DFT results

- WSTe [P1, triclinic]: PBE+D3(BJ) volume 21 Å³ per atom
- Fe2CoPd [P4/mmm, tetragonal], -4.5% biaxial strain in the (001) plane: RPBE density of states N(E) averaged over approximately EF ± 0.2 eV 0.911 states/eV per atom, mean magnitude of the group velocity on the Fermi surface 3.137 10⁵ m/s, spin polarisation in the vicinity of the Fermi level -65.63 %, largest local magnetic moment (spin contribution) 2.828 μB
- H12CuGeN2O6 [P-1]: r2SCAN+D3(BJ) E_f -0.9 eV/atom
- HfO2 [Pca21], +2% biaxial strain in the (001) plane: GGA-PBEsol (remark: doubtful) strain energy 12.11 meV/atom
- rock-salt SnSe [Fm-3m], +1% biaxial strain in the (001) plane: r²SCAN volume 28 Å³ per atom; vs experimental value: unstrained SnSe (Fm-3m): volume 27.27 Å³/atom (diffraction)
- ordered AlP0.5As0.5 [P-4m2, tetragonal]: HSE theoretical smallest valence-to-conduction band gap at the same k-point 2.221 eV
- CaHgBr3 [R3c, rhombohedral]: GGA-PBEsol D_calc 5.028 g/cm^3, mean nearest-neighbour (NN) spacing 2.915 Å, unit-cell edge length a 7.351 Å, c-axis length 20.34 Å, Br-site bond distance averaged over the first neighbor shell 2.902 Å
- aluminum chloride [C2/m, monoclinic], -1% biaxial strain in the (001) plane: PBE+D3(BJ) ε(0) 5
- Hf4ZnSn [C2/m, monoclinic], +3% biaxial strain in the (001) plane, other dimensions held: PET-OMat-S (machine-learned potential) strain energy 25.86 meV/atom, avg. in-plane stress (+ = tension) 6.165 GPa
- fluorite magnesium fluoride, -1% uniaxial strain along [110]: vdW-DF-cx wavenumber of the lowest-lying optical phonon at the Brillouin zone centre (negative if imaginary) 287.9 1/cm
- GeSi2N4 [Pm, monoclinic]: PBE0@PBE theoretical smallest valence-to-conduction band gap at the same k-point 5.897 eV
- niobium carbide [P-6m2, hexagonal]: GGA-PBEsol D_calc 7.675 g/cm^3, mean nearest-neighbour (NN) spacing 2.258 Å, unit-cell edge length a 3.029 Å, c-axis length 2.856 Å, average distance from the Nb site to its 6 nearest neighbors 2.258 Å; vs experimental value: NbC (face-centred cubic, Fm-3m): density 7.85 g/cm³ (theoretical density)
- In2GaAlS6 [Cm]: GGA-PBEsol E_f -0.7 eV/atom
- Cs2YAgCl6 [Fm-3m], +2% biaxial strain in the (001) plane, other dimensions held: GGA-PBEsol me* 0.38 m_e
- Ag2BiO3 [Pc, monoclinic]: r²SCAN theoretical band gap 1.0 eV; vs experimental value: Ag2BiO3 (orthorhombic Pnn2): band gap 1.25 eV (ceramic, spectroscopic ellipsometry)
- dimanganese phosphide [P-62m, hexagonal], spins ferromagnetic: WC density of states N(E) averaged over approximately EF ± 0.2 eV 0.903 states/eV per atom, spin polarisation in the vicinity of the Fermi level 48.12 %, largest local magnetic moment (spin contribution) 2.548 μB; vs experimental value: Mn2P (hexagonal, P-62m): ordered moment 1.68 μB (for Mn, 4.2 K, Mn II site)
- NbMo [Pm-3m]: r²SCAN E_f -0.1 eV/atom
- InGaAlP3 [Imm2], +2% biaxial strain in the (001) plane: GGA-PBE direction-averaged hole mass mh (harmonic mean) 0.221 m_e, strain energy 6.225 meV/atom, avg. in-plane stress (+ = tension) 2.116 GPa
- defect chalcopyrite cadmium gallium selenide, +1.5% biaxial strain in the (001) plane: PET-OMAD-S (machine-learned potential) volume 26 Å³ per atom; vs experimental value: unstrained CdGa2Se4 (I-4): volume 25.28 Å³/atom (diffraction)
- ZrNbCN [R3m, rhombohedral], on the lattice of TiNbCN: GGA-PBEsol mean nearest-neighbour (NN) spacing 2.151 Å, average distance from the Zr site to its 6 nearest neighbors 2.194 Å
- trigonal tellurium, +1% uniaxial strain along [1-100]: PBE+D3(BJ) wavenumber of the lowest-lying optical phonon at the Brillouin zone centre (negative if imaginary) 80.51 1/cm
- MnFePt2Ni4 [C2/m, monoclinic], +0.75% uniaxial strain along [001]: GGA-PBE volume 13 Å³ per atom
- GeSb2Se4 [R-3m, rhombohedral]: vdW-DF-C09 E − E(I-4m2) 94.05 meV/atom
- Au2S3I [R-3m, rhombohedral]: SevenNet-l3i5 (machine-learned potential) volume 25 Å³ per atom